Ba2Pd4PBi3 in P4mm was studied in PET-OMat-S (machine-learned potential) (remark: without LO-TO splitting), where its highest zone-center phonon frequency equals 257 cm⁻¹.
Within PET-MAD-S 1.6 (machine-learned potential), CdPbSSe in Pmm2, orthorhombic (remark: without LO-TO splitting) is found to have a highest zone-center phonon frequency of 229 cm⁻¹.
Sc3HfRu8 in R3m was studied in PET-OMat-S (machine-learned potential) (remark: without LO-TO splitting), where its highest zone-center phonon frequency equals 292 cm⁻¹.
Within PBE, CsCl-type RuAl ([001] axis strained by +2.4%, remaining dimensions unchanged) (remark: without LO-TO splitting) is found to have a highest zone-center phonon frequency of 297 cm⁻¹.
Within PBE, YLuAl2O6 in P-3m1 (remark: without LO-TO splitting) is found to have a highest zone-center phonon frequency of 818 cm⁻¹.
ordered AlP<sub>0.5</sub>As<sub>0.5</sub> in R3m, rhombohedral (+3% [0001] uniaxial strain) was studied in PBEsol (remark: without LO-TO splitting), where its highest zone-center phonon frequency equals 406 cm⁻¹.
CaCd2P2 in P-3m1 was studied in r2SCAN (remark: without LO-TO splitting), where its highest zone-center phonon frequency equals 257 cm⁻¹.
Within SevenNet-l3i5 (machine-learned potential), Fe<sub>4</sub>Ni<sub>3</sub> in Immm, orthorhombic (remark: without LO-TO splitting) is found to have a highest zone-center phonon frequency of 241 cm⁻¹.
Sn2GeSi5 in Cmm2 was studied in PET-OMat-S (machine-learned potential) (remark: without LO-TO splitting), where its highest zone-center phonon frequency equals 441 cm⁻¹.
HfZr in P-6m2 (+3% biaxial strain in the (0001) plane, other dimensions held) was studied in PBEsol (remark: without LO-TO splitting), where its highest zone-center phonon frequency equals 122 cm⁻¹.
Within PET-OMat-S (machine-learned potential), ThRu<sub>2</sub>Ge<sub>2</sub> in I4/mmm, tetragonal (+0.8% [110] uniaxial strain) (remark: without LO-TO splitting) is found to have a highest zone-center phonon frequency of 277 cm⁻¹.
Within Stillinger-Weber (force field), ordered CdSe<sub>0.5</sub>Te<sub>0.5</sub> in R3m, rhombohedral ((0001) plane strained biaxially by +2%) (remark: without LO-TO splitting) is found to have a highest zone-center phonon frequency of 235 cm⁻¹.
CoNi3GeSi3 in Pm was studied in GFN1-xTB (tight binding) (remark: doubtful: it relaxed to a cell whose proportions differ from the given one's by over 8%; without LO-TO splitting), where its highest zone-center phonon frequency equals 346 cm⁻¹.
Within PBEsol, zinc-blende GaP in F-43m (remark: without LO-TO splitting) is found to have a highest zone-center phonon frequency of 365 cm⁻¹. Experiment gives it a highest zone-centre phonon of 367 cm⁻¹ (zinc blende, Raman spectroscopy).
hexagonal Ge<sub>2</sub>Sb<sub>2</sub>Te<sub>5</sub> ((0001) plane strained biaxially by -0.8%) was studied in LDA (remark: without LO-TO splitting), where its highest zone-center phonon frequency equals 175 cm⁻¹. Measurements on unstrained Ge2Sb2Te5 (alloy, P-3m1) find a highest zone-centre phonon of 173.4 cm⁻¹ (Raman scattering at 633 nm).
Within PET-MAD-S 1.6 (machine-learned potential), WTiGe<sub>2</sub> in Pmm2, orthorhombic (remark: without LO-TO splitting) is found to have a highest zone-center phonon frequency of 326 cm⁻¹.
CaZn<sub>2</sub>P<sub>2</sub> in P-3m1, trigonal was studied in MACE-MPA-0+D3(BJ) (machine-learned potential) (remark: without LO-TO splitting), where its highest zone-center phonon frequency equals 301 cm⁻¹.
ScGa2AlN4 in P3m1 (at 8 GPa) was studied in PBE (remark: without LO-TO splitting), where its highest zone-center phonon frequency equals 780 cm⁻¹.
InGa2Al3Sb6 in Cm was studied in PET-MAD-S 1.6 (machine-learned potential) (remark: without LO-TO splitting), where its highest zone-center phonon frequency equals 318 cm⁻¹.
Within MACE-MPA-0 (machine-learned potential), a freestanding sheet of GeSb<sub>2</sub>Te<sub>4</sub> (remark: without LO-TO splitting) is found to have a highest zone-center phonon frequency of 182 cm⁻¹.
Within EAM (force field), hcp Cu ((0001) plane strained biaxially by -2%) (remark: without LO-TO splitting) is found to have a highest zone-center phonon frequency of 260 cm⁻¹.
RbLiS2 in P3m1 was studied in PET-OMat-S (machine-learned potential) (remark: without LO-TO splitting), where its highest zone-center phonon frequency equals 458 cm⁻¹.
Within PBE, chalcopyrite CuInSe<sub>2</sub> (P = 1 GPa) (remark: without LO-TO splitting) is found to have a highest zone-center phonon frequency of 203 cm⁻¹. Experimentally, CuInSe2 (I-42d) at ambient pressure has a highest zone-centre phonon of 212 cm⁻¹ (unpolarised far-infrared reflectivity).
Within MACE-MPA-0+D3(BJ) (machine-learned potential), Cd<sub>4</sub>Pb<sub>2</sub>SeS<sub>5</sub> in P3m1, trigonal (remark: without LO-TO splitting) is found to have a highest zone-center phonon frequency of 280 cm⁻¹.